First-principles data

Crystal	Symmetry	System	Theory	Remark	Result	lab value
HfRh₃	#221	at 4 gigapascals	r²SCAN	-	electronic DOS in a window of about ±0.2 eV centered on the Fermi energy 0.769 states/eV per atom; mean Fermi velocity ⟨v_F⟩ 4.801 10⁵ m/s; T_m 2371 K	HfRh3 (Pm-3m) at ambient pressure: melting point 2278 K (quoted from Okamoto's review of the experimental Hf-Rh phase diagram)
La₄O₄SSe	#10	-	PBEsol	-	hole effective mass (harmonic mean over directions) 1.208 mₑ	-
CoNiC₂O₆	#148	+1.6% biaxial strain parallel to (101̄0), zero out-of-plane strain	PBE	-	magnetization M 0.10 Bohr magnetons per atom	-
CoFe	#166	-	optB88-vdW	-	calculated VBM–CBM gap 0.00 eV	CoFe (phase not stated): band gap 0 eV (metallic, no gap)
ordered In₀.₅Al₀.₅As₀.₇₅P₀.₂₅	#6	-	r²SCAN	-	S-wave velocity of the polycrystalline material 2.886 km s⁻¹; Debye temperature from elastic constants 327.9 K	-
HfVCo₂Si₂	#26	-	PBE	-	ΔH_f -0.71 eV atom⁻¹	-
Nb₅O₁₂	#5	-	r²SCAN	doubtful: it includes the strain energy of another functional's geometry	ΔH_f -2.72 eV atom⁻¹	-
ZrFeH₂	#63	-	PBE	-	crystal density 6.808 g cm⁻³; nearest-neighbor distance averaged over all atoms 1.922 angstrom; length of lattice vector a 7.371 angstrom; unit-cell edge length b 6.488 angstrom; c-axis lattice parameter 6.083 angstrom; average distance from the Zr site to its 7 nearest neighbors 2.207 angstrom	-
Zr₂AsN₂	#139	at 2 gigapascals	r²SCAN	-	calculated VBM–CBM gap 0.00 eV	-
ordered CdS₀.₈Se₀.₂	#71	-	PBE	-	average volume per atom 21.4 Å^3/atom	-
Ga2AlB2N5	Imm2	-1.2% biaxial strain in the (001) plane	r²SCAN	-	calculated lowest direct band-gap energy E_dir 3.442 eV	-
NbVMoO8	Cm	+1% uniaxial strain along [001]	r²SCAN	-	average volume per atom 13.5 Å^3/atom	-
VReS₄	#187	at 6 gigapascals	vdW-DF-C09	-	electronic DOS in a window of about ±0.2 eV centered on the Fermi energy 0.706 states/eV per atom	-
ordered Hf₀.₇₅Ti₀.₂₅Si	#65	-	PBEsol	-	electronic DOS in a window of about ±0.2 eV centered on the Fermi energy 0.275 states/eV per atom	-
yttrium oxide	#164	constrained to the La₂O₃ lattice	LAK	-	calculated lowest direct band-gap energy E_dir 3.950 eV	unstrained Y2O3 (bixbyite, Ia-3): band gap 5.5 eV
Tl2In2IClBr2	P4mm	-	PET-OMat-S (machine-learned potential)	-	ΔH_f -0.83 eV atom⁻¹	-
half-Heusler lanthanum platinum bismuthide	-	-	SevenNet-0 (machine-learned potential)	-	lowest zone-centre optic mode frequency (negative when imaginary) 74.04 cm⁻¹	-
TiSiC₂	#186	-4.5% strain along [11̄00], no Poisson relaxation	SevenNet-l3i5 (machine-learned potential)	-	elastic strain energy 19.99 meV atom⁻¹; applied uniaxial stress (σ > 0 for tension) -12.05 GPa	-
ReSTe	#186	-	PBE	doubtful: it includes the strain energy of another functional's geometry	ΔH_f 0.02 eV atom⁻¹	-
Co₃PtTe₄	#10	-	PBE	-	magnetization M 0.14 Bohr magnetons per atom	-
Fe₇Mn	#65	-	PET-OMat-S (machine-learned potential)	-	modulus of rigidity (Hill average) 81.02 GPa; Young's modulus (Voigt–Reuss–Hill average) 203.9 GPa; Poisson's ratio ν_H in the Hill approximation 0.258; longitudinal sound speed in the polycrystalline material 5.516 km s⁻¹; S-wave velocity of the polycrystalline material 3.148 km s⁻¹; Debye temperature from elastic constants 463.9 K	-
AgCu₄NiSn₂	#160	at 2 gigapascals	WC	-	electronic DOS in a window of about ±0.2 eV centered on the Fermi energy 0.307 states/eV per atom	-
GeSb₂Se₂Te₂	#44	-	PBE	-	ΔH_f -0.08 eV atom⁻¹	-
iron chromium sulfide	#227	at 5 gigapascals	vdW-DF-cx	-	magnetization M 0.29 Bohr magnetons per atom	FeCr2S4 (normal spinel, Fd-3m) at ambient pressure: saturation moment per atom 0.2686 μB (single crystal, 4.2 K, SQUID magnetometry)
K5AgS3	P-62m	+1.5% biaxial strain in the (0001) plane, other dimensions held	HSE06@PBE	-	calculated lowest direct band-gap energy E_dir 2.093 eV	-
Heusler MgPd₂In	-	-	PBE	-	electronic density of states at the Fermi level N(E_F) 0.387 states/eV per atom; mean Fermi velocity ⟨v_F⟩ 9.478 10⁵ m/s	-
LiBiTi₂O₆	#146	ε_biax = -1.5% in the (0001) plane	PBEsol	-	calculated VBM–CBM gap 2.59 eV	-
InNbS₄	#187	ε_biax = +1.6% in the (0001) plane	PBE+D3(BJ)	-	length of lattice vector a 3.455 angstrom; c-axis lattice parameter 11.74 angstrom; crystal density 4.598 g cm⁻³; nearest-neighbor distance averaged over all atoms 2.552 angstrom; minimum distance from Nb to its nearest neighbors 2.500 angstrom; maximum first-shell bond length around niobium 2.500 angstrom	-
ordered Sn₀.₅Si₀.₅O₂	#65	ε_biax = -2% in the (001) plane	SevenNet-l3i5 (machine-learned potential)	-	elastic strain energy 8.713 meV atom⁻¹; mean in-plane normal stress in the tension-positive convention -6.805 GPa	-
Pt₄B₃	#15	-	PBEsol	-	ΔH_f -0.12 eV atom⁻¹	-
clinopyroxene magnesium metagermanate	#15	under uniaxial strain of +3.6% in the [001] direction	LDA	-	average volume per atom 10.9 Å^3/atom	unstrained MgGeO3 (C2/c): volume 10.88 Å³/atom (293 K, diffraction)
AgAu3O2	R-3m	+1.5% biaxial strain in the (0001) plane, other dimensions held	PBEsol	doubtful	effective mass of electrons 0.79 mₑ	-